Simulation summary

We ran DFT-PBEsol on cubic RbCs$_{2}$P (Fm$\bar{3}$m, no. 225) and found that its enthalpy of formation is -0.12 eV/atom. We ran r2SCAN+rVV10 on tetragonal HfTa$_{2}$WO$_{10}$ (P4mm, no. 99) and found that its atomic volume is 14.2 Å³/atom. We ran DFT-HSE06 on orthorhombic CaZnSSe (Pmm2, no. 25) and found that its theoretical band gap E$_{g}$ is 2.63 eV. When orthorhombic B$_{3}$AlP$_{3}$As (Amm2, no. 38) (at 3 GPa) is calculated with OFR2, the DOS near E$_{F}$ (about ±0.2 eV) is 0.026 states/eV per atom. We ran DFT-PBEsol on orthorhombic Ga$_{2}$PN (Pmc2$_{1}$, no. 26) and found that its atomic volume is 15.3 Å³/atom. We ran DFT-r2SCAN on monoclinic Sr$_{2}$MgIn$_{3}$ (Cm, no. 8) and found that its atomic volume is 30.1 Å³/atom. When rhombohedral Lu$_{5}$C (R$\bar{3}$m, no. 166) is calculated with DFT-PBEsol, the lowest Γ-point phonon frequency excluding acoustic modes (imaginary reported as negative) is 23.58 cm^-1. When NbO2 (Pa-3) is calculated with DFT (LDA) (remark: doubtful: it includes the strain energy of another functional's geometry), the enthalpy of formation is -2.72 eV/atom. In the lab, NbO2 (I41/a) shows a formation enthalpy of -795 kJ/mol (298 K). When monoclinic KRbAuBr$_{3}$F (Pm, no. 6) is calculated with DFT-PBEsol, the θ$_{D}$ from elastic constants is 134.0 K. When rhombohedral CsRbSn$_{2}$O$_{3}$ (R$\bar{3}$m, no. 166) (-2.4% biaxial strain in the (10-10) plane, other dimensions held) is calculated with DFT-PBEsol, the strain energy per atom is 5.559 meV per atom and the average in-plane stress (σ$_{xx}$ + σ$_{yy}$)/2 (tensile > 0) is -1.613 GPa. We ran DFT-HSE06 on rhombohedral Sc$_{4}$Al$_{3}$N$_{7}$ (R$\bar{3}$m, no. 166) and found that its theoretical minimum vertical band gap is 2.308 eV and its reciprocal of the direction-averaged inverse hole effective mass is 0.445 mₑ. When orthorhombic HfRhSi$_{2}$ (Pmn2$_{1}$, no. 31) is calculated with DFT-PBEsol, the enthalpy of formation is -0.80 eV/atom. When scheelite-type ScVO$_{4}$ (+0.75% biaxial strain in the (001) plane) is calculated with DFT-HSE06, the theoretical minimum vertical band gap is 3.958 eV. In the lab, unstrained ScVO4 (I41/amd) shows an optical gap of 3.49 eV (77 K, lowest band of the luminescence excitation spectrum). We ran DFT-r2SCAN on AlB2P2Sb (P3m1) and found that its ρ is 3.825 g/cm^3, its mean nearest-neighbour (NN) spacing is 2.129 angstrom, its a is 3.604 angstrom, its unit-cell edge length c is 8.968 angstrom and its average distance from the Al site to its 4 nearest neighbors is 2.305 angstrom. We ran DFT-HSE06 on rhombohedral NaIn$_{2}$BiI$_{6}$ (R3, no. 146) and found that its lowest Γ-point phonon frequency excluding acoustic modes (imaginary reported as negative) is 28.15 cm^-1. We ran PET-OMat-S (machine-learned potential) on orthorhombic SrYCuS$_{3}$ (Cmcm, no. 63) (remark: without LO-TO splitting) and found that its highest phonon wavenumber at q = 0 (without LO–TO splitting) is 296 cm^-1.